Within DFT (r2SCAN), a neutral Sr vacancy defect (Vac_Sr) in SrBaSiO4 in P2_1/m (periodic cell with 28 atoms) is found to have a computed largest Eg near the Fermi energy of 4.823 eV and a computed energy of the lowest unoccupied state relative to the highest occupied state of 0.000 eV. Ca3Na6Ge3Se2Br16 in P1 (pair in the close arrangement) was studied in r2SCAN0, where its computed largest Eg near the Fermi energy equals 3.831 eV and its computed energy of the lowest unoccupied state relative to the highest occupied state equals 3.831 eV. NbKO3 in P4mm was studied in PBE0-1/3, where its computed largest Eg near the Fermi energy equals 4.511 eV and its computed energy of the lowest unoccupied state relative to the highest occupied state equals 4.511 eV. Within r2SCAN+D3(BJ)-ATM, Nb3Sb2Te5 in I-43m is found to have a computed largest Eg near the Fermi energy of 1.063 eV and a computed energy of the lowest unoccupied state relative to the highest occupied state of 1.063 eV. BiYCl6 in C2 was studied in DD-r2SCANH, where its computed largest Eg near the Fermi energy equals 6.431 eV and its computed energy of the lowest unoccupied state relative to the highest occupied state equals 6.431 eV. A La substitutional on Ca (La_Ca) (4-fold site) in HfCaO3 in Cmcm (1 of 8 replaced) was studied in hybrid DFT (HSE06), where its computed largest Eg near the Fermi energy equals 5.639 eV and its computed energy of the lowest unoccupied state relative to the highest occupied state equals 0.000 eV. Within DFT (PBEsol), a Cd substitutional on Hg (Cd_Hg) in HgMg2S3 in Fdd2 (x_Cd = 25%) is found to have a computed largest Eg near the Fermi energy of 1.822 eV and a computed energy of the lowest unoccupied state relative to the highest occupied state of 1.822 eV. Within GW (G0W0@HSE06), an As substitutional on N (As_N) in Cd2RuC6N6 in P-31m (x_As = 5.56%) is found to have a computed largest Eg near the Fermi energy of 4.163 eV and a computed energy of the lowest unoccupied state relative to the highest occupied state of 4.163 eV. Within hybrid DFT (HSE06), a neutral O self-interstitial (O_i) in Lu2O2S in P-3m1 (periodic cell with 30 atoms) is found to have a computed largest Eg near the Fermi energy of 3.754 eV and a computed energy of the lowest unoccupied state relative to the highest occupied state of 3.754 eV. In the lab, Lu2O2S (P-3m1) shows an optical gap of 4.48 eV (at an unstated temperature, by diffuse reflectance, on a powder). Within DFT (r2SCAN), a neutral Zn vacancy defect (Vac_Zn) in ZnTl2I4 in P2_1 (periodic cell with 28 atoms) is found to have a computed largest Eg near the Fermi energy of 2.352 eV and a computed energy of the lowest unoccupied state relative to the highest occupied state of 0.793 eV. Within GW (G0W0@r2SCAN), MnCl2Br2 in P-1 is found to have a computed largest Eg near the Fermi energy of 1.653 eV and a computed energy of the lowest unoccupied state relative to the highest occupied state of 1.653 eV. Within r2SCAN+rVV10, InKRb2F6 in I4/m is found to have a computed largest Eg near the Fermi energy of 6.366 eV and a computed energy of the lowest unoccupied state relative to the highest occupied state of 6.366 eV. Te substituting for P in CuPN2 in I-42d (1 in 8) was studied in DFT (r2SCAN), where its computed largest Eg near the Fermi energy equals 0.888 eV and its computed energy of the lowest unoccupied state relative to the highest occupied state equals 0.240 eV. A Sc substitutional on Y (Sc_Y) in Y2Si2O7 in P2_1/m (1 of 8 replaced) was studied in r2SCAN+D3(BJ)-ATM, where its computed largest Eg near the Fermi energy equals 5.270 eV and its computed energy of the lowest unoccupied state relative to the highest occupied state equals 5.270 eV. Within r2SCAN+D3(BJ)-ATM, a neutral Cd-on-Te antisite defect (Cd_Te) in Cd7MgSe6Te2 in C2 (periodic cell with 32 atoms) is found to have a computed largest Eg near the Fermi energy of 0.929 eV and a computed energy of the lowest unoccupied state relative to the highest occupied state of 0.929 eV. stannite-type SnZnAg2S4 was studied in hybrid DFT (HSE06), where its computed largest Eg near the Fermi energy equals 1.409 eV and its computed energy of the lowest unoccupied state relative to the highest occupied state equals 1.409 eV. HgCN2 in P21/c was studied in r2SCAN0, where its computed largest Eg near the Fermi energy equals 4.130 eV and its computed energy of the lowest unoccupied state relative to the highest occupied state equals 4.130 eV. LiSb3O4Cl2 in Amm2 was studied in hybrid DFT (HSE06), where its computed largest Eg near the Fermi energy equals 2.942 eV and its computed energy of the lowest unoccupied state relative to the highest occupied state equals 2.942 eV. A Si substitutional on As (Si_As) in Ag3Rb2FrAs2 in R-3m (1 of 8 replaced) was studied in hybrid DFT (HSE06), where its computed largest Eg near the Fermi energy equals 1.097 eV, its computed energy of the lowest unoccupied state relative to the highest occupied state equals 0.000 eV, its M_tot per cell equals 1 μ_B and its maximum local spin moment equals 0.176 μ_B. Within HSEsol, Bi2Sr2O5 in Pnma is found to have a computed largest Eg near the Fermi energy of 3.179 eV and a computed energy of the lowest unoccupied state relative to the highest occupied state of 3.179 eV. Within rVV10, Mg substituting for Zr in ZrS3 in P21/m (1 in 8) is found to have a computed largest Eg near the Fermi energy of 0.843 eV and a computed energy of the lowest unoccupied state relative to the highest occupied state of 0.225 eV. As measured, undoped ZrS3 (ZrSe3 type, P21/m) has an optical gap of 2.2 eV (optical absorption). Within hybrid DFT (HSE06), BiMg2Na3O6 in C2/m (remark: doubtful) is found to have a computed largest Eg near the Fermi energy of 3.713 eV. Within hybrid DFT (HSE06), Zn2Be2MgS5 in R3m is found to have a computed largest Eg near the Fermi energy of 3.970 eV and a computed energy of the lowest unoccupied state relative to the highest occupied state of 3.970 eV. A neutral Tl vacancy defect (Vac_Tl) in TlGeI3 in Pnma (periodic cell with 40 atoms) was studied in hybrid DFT (HSE06), where its computed largest Eg near the Fermi energy equals 2.522 eV and its computed energy of the lowest unoccupied state relative to the highest occupied state equals 0.000 eV. Within hybrid DFT (HSE06), chalcopyrite AgAlSe2 in I-42d is found to have a computed largest Eg near the Fermi energy of 2.317 eV and a computed energy of the lowest unoccupied state relative to the highest occupied state of 2.317 eV. In experiments on it, the band gap is 2.7 eV (powder, diffuse reflectance). Within hybrid DFT (HSE06), a Ba substitutional on Ca (Ba_Ca) in Tl2CaO4 in Cmcm (1 of 6 replaced) is found to have a computed largest Eg near the Fermi energy of 1.033 eV and a computed energy of the lowest unoccupied state relative to the highest occupied state of 1.033 eV. Within r2SCAN+D3(BJ), a neutral Se-on-S antisite defect (Se_S) in LiSeAsS in Pm (periodic cell with 48 atoms) is found to have a computed largest Eg near the Fermi energy of 0.387 eV and a computed energy of the lowest unoccupied state relative to the highest occupied state of 0.387 eV. A Sb substitutional on Te (Sb_Te) (site 1 of 3) in a sheet of W2SeTe3 (1 of 18 replaced) was studied in hybrid DFT (HSE06), where its computed largest Eg near the Fermi energy equals 1.329 eV and its computed energy of the lowest unoccupied state relative to the highest occupied state equals 0.000 eV. A Se substitutional on I (Se_I) (site 4 of 5) in Hg3Cs2I8 in P1 (1 of 16 replaced) was studied in hybrid DFT (HSE06), where its computed largest Eg near the Fermi energy equals 1.384 eV, its computed energy of the lowest unoccupied state relative to the highest occupied state equals 0.989 eV, its M_tot per cell equals 1 μ_B and its maximum local spin moment equals 0.420 μ_B. Within hybrid DFT (HSE06), GaIn7PAs7 in P1 is found to have a computed largest Eg near the Fermi energy of 0.529 eV and a computed energy of the lowest unoccupied state relative to the highest occupied state of 0.529 eV. Al7InP8 in Cm was studied in hybrid DFT (HSE06), where its computed largest Eg near the Fermi energy equals 1.693 eV and its computed energy of the lowest unoccupied state relative to the highest occupied state equals 1.693 eV. Within DFT (r2SCAN), Al2CS in P-4m2 is found to have a computed largest Eg near the Fermi energy of 0.800 eV and a computed energy of the lowest unoccupied state relative to the highest occupied state of 0.800 eV.